Computed values

With GGA-PBEsol, we obtain for ordered Mg0.2Hg0.6Zn0.2Te (space group No. 160) (at 6 GPa) an average volume per atom of 29.5 Å^3/atom. Calculations on Sr2SnO4 (space group No. 11) with HSE yield an average volume per atom of 18.0 Å^3/atom. Calculations on AuInTe2 (space group I-42d) with AM05 yield an average volume per atom of 32.9 Å^3/atom. With TPSS, we obtain for Li5InO4 (space group No. 10) an average volume per atom of 9.3 Å^3/atom. Calculations on Mo3W2Al (space group No. 123) with BEEF-vdW yield an average volume per atom of 15.9 Å^3/atom. Calculations on Nb2CN (space group No. 51) with PET-OMat-S (machine-learned potential) yield an average volume per atom of 11.1 Å^3/atom. Calculations on InGa2N2As (space group No. 156) (+1.2% biaxial strain in the (10-10) plane) with GGA-PBEsol yield an average volume per atom of 16.4 Å^3/atom. With GGA-PBEsol, we obtain for K2RbBiF6 (space group No. 146) an average volume per atom of 20.8 Å^3/atom. With SevenNet-0 (machine-learned potential), we obtain for Ba2MgS2Cl2 (space group No. 139) an average volume per atom of 29.0 Å^3/atom. Calculations on Ti2WIn (space group No. 123) (+2% uniaxial strain along [110]) with TM yield an average volume per atom of 17.3 Å^3/atom. Calculations on RuPd5GeSi2 (space group No. 38) with SOGGA11 yield an average volume per atom of 15.1 Å^3/atom. Calculations on LiInO2 (space group P3m1) with PET-OMAD-S (machine-learned potential) yield an average volume per atom of 11.8 Å^3/atom. Calculations on Al2B2P3As (space group P3m1) with BEEF-vdW yield an average volume per atom of 16.7 Å^3/atom. With PET-OMat-S (machine-learned potential), we obtain for Pd3Sn2S2 (space group No. 166) an average volume per atom of 19.9 Å^3/atom. With HSE, we obtain for Ba2BiNbO6 (space group C2/m) an average volume per atom of 15.6 Å^3/atom. With mBEEF, we obtain for TaVNbRu (space group P4mm) an average volume per atom of 15.4 Å^3/atom. Calculations on Lu3S4 (space group No. 12) with HSE yield an average volume per atom of 22.7 Å^3/atom. With r2SCAN+D3(BJ), we obtain for Sc2GaP (space group No. 63) an average volume per atom of 19.1 Å^3/atom. With Stillinger-Weber (force field), we obtain for Cd2Hg2Se3Te (space group P3m1) an average volume per atom of 29.4 Å^3/atom. With AM05, we obtain for NbPd4 (space group No. 87) (-0.5% biaxial strain in the (001) plane) an average volume per atom of 14.8 Å^3/atom. With r2SCAN+rVV10, we obtain for MgSnS2 (space group No. 186) an average volume per atom of 24.9 Å^3/atom. With r²SCAN, we obtain for ordered Hg0.25Zn0.75S0.75Te0.25 (space group No. 160) an average volume per atom of 23.0 Å^3/atom. Calculations on ordered Hf1.5Zr0.5S (space group No. 164) with PET-OMat-S (machine-learned potential) yield an average volume per atom of 19.6 Å^3/atom. Calculations on ordered Mg0.5Hg0.5Se0.75Te0.25 (space group No. 160) with GGA-PBEsol yield an average volume per atom of 29.1 Å^3/atom. Calculations on 2H-NbS2 with r2SCAN+D3(BJ) yield an average volume per atom of 19.2 Å^3/atom. With HSE, we obtain for ordered RbAgSe0.5Te0.5 (space group No. 187) (-1% biaxial strain in the (10-10) plane) an average volume per atom of 32.3 Å^3/atom. With r²SCAN, we obtain for ScCo2Sn (space group No. 225) (+3% biaxial strain in the (001) plane) an average volume per atom of 15.3 Å^3/atom. In the lab, unstrained ScCo2Sn (Fm-3m) shows a volume of 14.81 Å³/atom (diffraction). With HSE06+D3(BJ), we obtain for In2BiSbSe4Te2 (space group Cm) an average volume per atom of 26.9 Å^3/atom. With SevenNet-l3i5 (machine-learned potential), we obtain for ordered Mg2Ta0.5Nb0.5N3 (space group No. 8) (at 2.5 GPa) an average volume per atom of 12.3 Å^3/atom. Calculations on TiTaWAl (space group P4mm) with BEEF-vdW yield an average volume per atom of 16.6 Å^3/atom. Calculations on FeCu2Ga4 (space group No. 139) (-2% biaxial strain in the (100) plane) with SG4 yield an average volume per atom of 13.4 Å^3/atom. Calculations on RuPd5 (space group No. 189) (+3% uniaxial strain along [11-20]) with r2SCAN+rVV10 yield an average volume per atom of 14.6 Å^3/atom.